Na2ZnGe2Se6 [I4/mcm] by OFR2 → E_form -0.6 eV atom⁻¹
B3 BeTe by revPBE → bulk modulus 53 GPa; vs experiment: bulk modulus = 66.8 GPa (zinc blende (B3), powder, 300 K)